Calculations on rock-salt SnTe (Fm-3m) (uniaxial [111] strain of +1.5%, laterally clamped) with r2SCAN yield a mean NN distance of 3.204 Å, a shortest center-to-vertex distance in the Te coordination polyhedron of 3.204 Å and a longest center-to-vertex distance in the Te coordination polyhedron of 3.204 Å.

With optB88-vdW, we obtain for Al2GeSe (I-42d) (-0.8% (001) biaxial strain) an electron effective mass m* of 0.10 m0.

With PBEsol+SOC, we obtain for PdF2-type NiF2 (Pa-3) (spins parallel) a net magnetic moment μ of 0.67 Bohr magnetons per atom.

Calculations on ordered Ta0.5Nb0.5C (P-6m2) (pressurized to 5 GPa) with WC yield a density of states within about 0.2 eV of the Fermi energy of 0.399 states/eV per atom and a mean carrier speed at the Fermi energy of 4.449 10⁵ m/s.

Calculations on RbCrSnSe4 (rubidium chromium tin selenide) (P1) (P1 ordering, 56% unlike pairs) with r2SCAN yield a net magnetic moment μ of 0.43 Bohr magnetons per atom.

With PBEsol, we obtain for VPd5Te (P4/mmm) (+0.75% uniaxial strain along [001]) a volume of 16.4 Å³ per atom.

With PBEsol, we obtain for CaWMnP2 (calcium tungsten manganese phosphide) (I-4m2) (-1% axial strain in the [100] direction) a net magnetic moment μ of 0.45 Bohr magnetons per atom.

Calculations on Pt3AuCd4 (P4/mmm) with PET-OMAD-S (machine-learned potential) yield a VRH shear modulus G of 41.71 GPa, a Hill Young's modulus EH of 114.0 GPa, a single-crystal elastic constant C11 of 197.4 GPa, a single-crystal elastic constant C12 of 98.65 GPa, a single-crystal elastic constant C13 of 128.0 GPa and a single-crystal elastic constant C33 of 180.3 GPa.

With HSE06, we obtain for SnPb5S5Se (Pm) (+1% axial strain in the [100] direction) a volume of 27.0 Å³ per atom.

With PBEsol, we obtain for Nb3Zr2W3 intermetallic (Immm) (at the lattice parameters of Nb3V2W3) a density of states within about 0.2 eV of the Fermi energy of 0.884 states/eV per atom, a VRH shear modulus G of 80.97 GPa, a Hill Young's modulus EH of 221.8 GPa, a VRH Poisson's ratio of 0.370, a longitudinal wave velocity of the polycrystalline aggregate of 5.408 km s⁻¹ and a transverse elastic wave velocity in the polycrystal of 2.457 km s⁻¹.

Calculations on WSBr4 (P-1) (pressurized to 2 GPa) with mTASK yield a calculated direct band gap of 1.978 eV.

Calculations on ZrGaAl2 intermetallic (P4/mmm) with HSE06 (remark: without LO-TO splitting) yield a highest Γ-point phonon frequency of 317 cm⁻¹.

Calculations on Zr3Co3Zn2Hg intermetallic (Amm2) (Pm ordering, 50% unlike pairs) with r2SCAN yield a volume of 16.2 Å³ per atom.

Calculations on YRu intermetallic (P63/mmc) with r2SCAN yield a longitudinal wave velocity of the polycrystalline aggregate of 4.809 km s⁻¹, a transverse elastic wave velocity in the polycrystal of 2.421 km s⁻¹ and a Debye characteristic temperature from elastic data of 284.3 K.

Calculations on IrCuMo4WTa (Pmm2) (+2% (010) biaxial strain) with HISS yield a calculated band gap of 0.00 eV.

With r2SCAN, we obtain for bcc Sn (Im-3m) a volume of 26.8 Å³ per atom. Experiment gives Sn (I41/amd) a volume of 27.05 Å³/atom (diffraction).